MgZn2Se3(100) surface [#119], 4.0-Å-thick slab | r²SCAN | calculated band-gap energy 3.05 eV
In2AlTe4 [I-42m] | r²SCAN-L (remark: doubtful: it relaxed to a cell whose proportions differ from the given one's by over 8%) | N(E) within ~0.4 eV of EF 0.321 states/eV per atom
Ga7Te10 [#155], neutral gallium-site vacancy (site 3 of 3), supercell of 34 atoms, under gallium-rich conditions | PET-OMat-S (machine-learned potential) | energy of formation 1.51 eV
AuAg2(100) surface [#71], 10.0-Å-thick slab | r²SCAN+SOC (remark: doubtful) | N(E) within ~0.2 eV of EF 0.224 states/eV per atom
MgPb4Se5 [C2/m] | rev-vdW-DF2 | hole effective mass (harmonic mean over directions) 0.176 m₀
Ga4S3Te3 [Cm], sheet, 1 layer | rVV10 (remark: doubtful) | WF 4.98 eV
NbS2H [#160], 2D form, 2-layer | HSE06+D3 | calculated lowest direct bandgap 3.012 eV
PdZn8(100) surface [#139], 8.1-Å-thick slab | HSE06 (remark: doubtful: it includes the strain energy of another functional's geometry) | surface energy per unit area 0.93 J m-2
ordered PbSe0.25Te0.75 [#6], substitutional antimony impurity at the lead site (site 3 of 4), site fraction 1/16 | r²SCAN | cell parameter a 7.708 angstrom | unit-cell parameter b 4.469 angstrom | c-axis lattice parameter 8.028 angstrom | ⟨d⟩ from the doped site to its 6 NNs 3.163 angstrom | lattice volume change on a per-atom basis -0.501 %
CsAlF4 [P-62m] | r²SCAN | cell parameter a 9.468 angstrom | c-axis lattice parameter 3.716 angstrom [experimental value: a = 9.5, c = 3.713 Å (diffraction)]
Ca2Ga2O5 [#46], substitutional copper impurity at the gallium site (6-fold site), site fraction 1/8 | r²SCAN (remark: doubtful) | calculated maximum bandgap in the neighbourhood of the Fermi energy 1.883 eV
Ge3C(100) surface [#44], 9.3-Å-thick slab | AM05 | WF 4.56 eV
Ba2AuSn3 [Fmmm], Pd substituting for Au, 1 in 4 | r²SCAN+SOC | N(E) within ~0.4 eV of EF 0.386 states/eV per atom
VPt3S2Se6, 2D form | HSE06 | cell parameter a 3.609 angstrom | unit-cell parameter b 12.18 angstrom | geometric thickness (center to center of the outermost atoms) 3.124 angstrom
MnNi3Zn2 [#123], substitutional indium impurity at the zinc site, site fraction 1/8 | PBEsol+DMFT | maximum long-time d-shell magnetic moment in the paramagnetic phase 3.630 Bohr magnetons | max. instantaneous d moment 3.767 Bohr magnetons
Hf3TaRu4 [#123], neutral ruthenium-site vacancy (14-fold site), periodic cell with 32 atoms | SCAN+rVV10 (remark: doubtful) | N(E) within ~0.4 eV of EF 0.434 states/eV per atom
Zr2SSeTe2 [#6], 2D form, 3-layer | rVV10 | cleavage energy 0.42 J m-2
PtNi3B2 [Fmm2] | GGA-PBEsol | N(E) within ~0.4 eV of EF 0.602 states/eV per atom
TiMo2NbTe4Se4 [#6] | rev-vdW-DF2 | formation energy per atom -0.57 eV atom⁻¹
gamma′-Ni3Al [Pm-3m], (311) surface, 5.3 Å film | LDA | WF 4.66 eV
PbZnSeTe, substitutional thallium impurity at the lead site in a sheet, site fraction 1/9 | HISS (remark: doubtful) | IP 6.26 eV
Mg3Y2Si3N8 [#6], neutral nitrogen-site vacancy (site 1 of 6), 32-atom simulation cell, with respect to the elemental phases | HSE06 (remark: doubtful: it includes the strain energy of another functional's geometry) | energy of formation 2.90 eV
Mg3Ga2Al, thin (010)-oriented layer, ~7 Å thick ({001} of the parent tetragonal lattice), outermost Mg replaced by Ag | r²SCAN (remark: doubtful) | WF 4.42 eV
ordered Sn0.25Si0.75 [#12] | GGA-PBEsol | N(E) within ~0.4 eV of EF 0.222 states/eV per atom
Hf2CrIn(110) surface [#123], 6.9-Å-thick slab | PET-OMat-S (machine-learned potential) | surface energy per unit area 1.69 J m-2
CrTiCN [P4mm] | HSEsol | calculated band-gap energy 0.00 eV
ordered Sc3Te0.5Se0.5 [#38] | LDA | N(E) within ~0.4 eV of EF 1.165 states/eV per atom
Zr5RuFe4(110) surface [#123], 8.9-Å-thick slab | GGA-PBEsol | calculated band-gap energy 0.00 eV
YScAu2Ge2(11-20) surface [#156], 4.4-Å-thick slab | GGA-PBEsol | surface energy per unit area 1.34 J m-2
RuB [#194] | HSE06 (remark: doubtful: it includes the strain energy of another functional's geometry) | formation energy per atom -0.41 eV atom⁻¹
Cu2ZnSiO4(010) surface [#12], 5.6-Å-thick slab | HSE12 | calculated band-gap energy 3.31 eV
La2NiZnO6(11-20) surface [#148], 11.0-Å-thick slab | GGA-PBEsol | surface energy per unit area 1.18 J m-2